{"formula": "L12 Pt3Zn", "xc": "r²SCAN", "atomic volume [Å3/atom]": 15, "measured": "volume = 14.75 Å³/atom (diffraction)"}
{"formula": "Ta4InC2", "sg": "Cmcm", "xc": "r²SCAN", "atomic volume [Å3/atom]": 15}
{"formula": "TiIr3Al2", "sg": "P-3m1", "xc": "r²SCAN", "atomic volume [Å3/atom]": 14}
{"formula": "Cu2ZnSnTe2Se2", "sg": "C2", "xc": "r²SCAN", "atomic volume [Å3/atom]": 26}
{"formula": "BaCuSb", "sg": "P6_3/mmc", "xc": "r2SCAN+rVV10", "atomic volume [Å3/atom]": 29}
{"formula": "bismuth arsenide", "sg": "R3m", "xc": "r²SCAN", "atomic volume [Å3/atom]": 29}
{"formula": "Zr3GeO8", "sg": "I-42m", "xc": "r²SCAN", "atomic volume [Å3/atom]": 11, "measured": "volume = 10.91 Å³/atom (diffraction)"}
{"formula": "ordered CaTe0.75S0.25", "sg": "P4/mmm", "xc": "r2SCAN+rVV10", "atomic volume [Å3/atom]": 30}
{"formula": "Ba2Ca2P2O", "sg": "I4/mmm", "xc": "r2SCAN+rVV10", "atomic volume [Å3/atom]": 25}
{"formula": "ScCoAl", "sg": "Amm2", "xc": "r²SCAN", "atomic volume [Å3/atom]": 16}
{"formula": "Nb3Sb2Te5", "sg": "I-43m", "xc": "r²SCAN", "atomic volume [Å3/atom]": 24}
{"formula": "LaFeB", "sg": "P4/nmm", "xc": "r2SCAN+rVV10", "atomic volume [Å3/atom]": 18}
{"formula": "lanthanum oxytelluride", "sg": "I4/mmm", "xc": "r2SCAN+D4", "atomic volume [Å3/atom]": 22, "measured": "volume = 22.26 Å³/atom (diffraction)"}
{"formula": "HfV3O9", "sg": "P2_1/c", "xc": "r2SCANh", "atomic volume [Å3/atom]": 15}
{"formula": "thallium(I) metavanadate", "sg": "Pbcm", "xc": "r²SCAN", "atomic volume [Å3/atom]": 17}
{"formula": "Sr2ZnGa7", "sg": "P-4m2", "xc": "r2SCAN+rVV10", "atomic volume [Å3/atom]": 20}